Computed values

Compound	Space group	System	Method	Result	expt.
ordered Ga0.75Al0.25N	Pm	-	r2SCAN+rVV10	κL along the highest-κ direction at 300 K (r2SCAN, BTE) 170.90 W m-1 K-1	-
HgBeTe2	I-42d	-	r²SCAN	κL along the highest-κ direction at 300 K (r2SCAN, BTE) 1.70 W m-1 K-1	-
SrTi2O5	C2	-	r²SCAN	κL along the highest-κ direction at 300 K (r2SCAN, BTE) 2.55 W m-1 K-1	-
Sr3Ga2P4	C2/c	-	r²SCAN	κL along the highest-κ direction at 300 K (r2SCAN, BTE) 2.59 W m-1 K-1	-
Ti3SiO8	P-43m	-	r²SCAN	κL along the highest-κ direction at 300 K (r2SCAN, BTE) 3.69 W m-1 K-1	-
wurtzite-stannite Li2CdGeS4	-	temperature: 300	r²SCAN	κL along the highest-κ direction at 300 K (r2SCAN, BTE) 6.10 W m-1 K-1; average lattice thermal conductivity κL at 300 K without isotope scattering (Boltzmann transport equation, r2SCAN) 5.01 W m-1 K-1; τ_4ph⁻¹/τ_tot⁻¹ for heat-carrying modes (r2SCAN-BTE, T = 300 K) 10.0 %; cutoff MFP giving half of the total lattice thermal conductivity at 300 K by the BTE with the r2SCAN meta-GGA 110.7 nm; κL along a at 300 K (BTE, r2SCAN) 6.10 W m-1 K-1; κph(300 K) parallel to b from the Peierls–Boltzmann equation at the r²SCAN level 3.58 W m-1 K-1	-
Ga4GeSb2Te	I-42m	-	r2SCAN+rVV10	κL along the highest-κ direction at 300 K (r2SCAN, BTE) 14.00 W m-1 K-1	-
SrTi(PO4)2	C2/c	-	r²SCAN	κL along the highest-κ direction at 300 K (r2SCAN, BTE) 3.42 W m-1 K-1	-
CdBe3S4	R3m	-	r²SCAN	κL along the highest-κ direction at 300 K (r2SCAN, BTE) 20.37 W m-1 K-1	-
BaCa5O6	C2/m	-	r²SCAN	κL along the highest-κ direction at 300 K (r2SCAN, BTE) 3.33 W m-1 K-1	-
monoclinic gallium telluride	-	-	r2SCAN+rVV10	κL along the highest-κ direction at 300 K (r2SCAN, BTE) 10.20 W m-1 K-1	-
KLiZn3O4	Cm	-	r²SCAN	κL along the highest-κ direction at 300 K (r2SCAN, BTE) 4.96 W m-1 K-1	-
Ag2MgGeS4	I-4	-	r²SCAN	κL along the highest-κ direction at 300 K (r2SCAN, BTE) 0.70 W m-1 K-1	-
GaAlTe3	Cc	-	r2SCAN+rVV10	κL along the highest-κ direction at 300 K (r2SCAN, BTE) 4.87 W m-1 K-1	-
ordered In0.75Al0.25P	P-43m	-	r²SCAN	κL along the highest-κ direction at 300 K (r2SCAN, BTE) 37.94 W m-1 K-1	-
orthorhombic MgSiN2	Pna21	temperature: 300	r²SCAN	κL along the highest-κ direction at 300 K (r2SCAN, BTE) 61.33 W m-1 K-1; average lattice thermal conductivity κL at 300 K without isotope scattering (Boltzmann transport equation, r2SCAN) 60.74 W m-1 K-1; τ_4ph⁻¹/τ_tot⁻¹ for heat-carrying modes (r2SCAN-BTE, T = 300 K) 2.1 %; cutoff MFP giving half of the total lattice thermal conductivity at 300 K by the BTE with the r2SCAN meta-GGA 212.8 nm; κL along a at 300 K (BTE, r2SCAN) 53.98 W m-1 K-1; κph(300 K) parallel to b from the Peierls–Boltzmann equation at the r²SCAN level 61.33 W m-1 K-1	thermal conductivity 23 W/(m K) (polycrystal, 300 K)